Calculated properties

Q: What does AM05 give for cubic BaTiO3 in Pm-3m?
A: The lattice parameter along the a axis is 3.976 Å.
When it is measured, a = 4 Å (cubic perovskite).

Q: What does r²SCAN give for alpha-Sr₃(PO₄)₂?
A: The lattice parameter along the a axis is 5.388 Å and the c is 19.819 Å.
As measured, Sr3(PO4)2 (R-3m) has a = 5.39, c = 19.79 Å.

Task: estimate the PBEsol result for NbNi₃ in No. 59.
Answer: lattice parameter along the a axis 4.195 Å, unit-cell edge length b 5.048 Å and c 4.496 Å
In the lab, it shows a = 4.25, b = 5.11, c = 4.54 Å (diffraction, on the paper's own axes).

Q: What does LDA give for ottemannite Sn₂S₃?
A: The lattice parameter along the a axis is 8.606 Å, the unit-cell edge length b is 3.754 Å and the c is 13.613 Å.
As measured, Sn2S3 (Pnma) has a = 8.864, b = 3.747, c = 14.02 Å (diffraction, on the paper's own axes).

Task: estimate the revPBE+D3 result for ScNi in No. 221.
Answer: lattice parameter along the a axis 3.108 Å
Measurements on it find a = 3.171 Å (diffraction).

Task: estimate the r2SCANh result for LiF in Fm-3m.
Answer: lattice parameter along the a axis 3.977 Å
When it is measured, a = 4.01 Å.

Q: What does PBE0 give for triclinic TlSbS₂?
A: The lattice parameter along the a axis is 6.296 Å, the unit-cell edge length b is 6.608 Å, the c is 11.883 Å, the lattice angle α is 101.38 deg, the unit cell parameter beta is 97.47 deg and the lattice angle γ is 105.10 deg.
Measurements on TlSbS2 (P-1) find a = 6.123, b = 6.293, c = 11.838 Å (on the paper's own axes).

Q: What does RPBE give for SrGe₂ in No. 164?
A: The lattice parameter along the a axis is 4.213 Å and the c is 5.267 Å.
Experimentally, SrGe2 (P-3m1) has a = 4.104, c = 5.165 Å (experimental value quoted from Evers et al.).

Task: estimate the HSEsol result for rock salt NaCl.
Answer: lattice parameter along the a axis 5.584 Å
In the lab, it shows a = 5.64 Å (cubic).

Task: estimate the OFR2 result for TlAgTe₂ in No. 119.
Answer: lattice parameter along the a axis 3.516 Å and c 18.529 Å
Measurements on TlAgTe2 (I-4m2) find a = 3.92, c = 15.22 Å (298 K).

Task: estimate the r²SCAN result for NbS2Cl2 in C2/m.
Answer: lattice parameter along the a axis 6.317 Å, unit-cell edge length b 11.140 Å, c 7.008 Å and unit cell parameter beta 110.75 deg
Experimentally, it has a = 6.278, b = 11.091, c = 6.693 Å (crystal structure determination, on the paper's own axes).

Task: estimate the PBEsol result for pyrite-type RhSe₂.
Answer: lattice parameter along the a axis 5.992 Å
Measurements on it find a = 5.964 Å (C2).

Task: estimate the PBEsol result for CaZnOS in No. 186.
Answer: lattice parameter along the a axis 3.727 Å and c 11.244 Å
Measurements on it find a = 3.757 Å (hexagonal).

Task: estimate the RPBE result for K₂CuGa₃Se₆ in No. 15.
Answer: lattice parameter along the a axis 11.372 Å, unit-cell edge length b 11.411 Å, c 21.590 Å and unit cell parameter beta 97.65 deg

Q: What does BLYP give for 2H-SnS₂ in No. 164 (remark: it relaxed far from the starting structure)?
A: The lattice parameter along the a axis is 3.795 Å and the c is 10.719 Å.
When it is measured, a = 3.646, c = 5.88 Å (CdI2 type).

Q: What does vdW-DF-cx give for Cs₃Sb₂Br₉ in No. 164?
A: The lattice parameter along the a axis is 7.845 Å and the c is 9.678 Å.
Experiment gives it a = 7.902, c = 9.712 Å (layered vacancy-ordered perovskite, 300 K, powder XRD).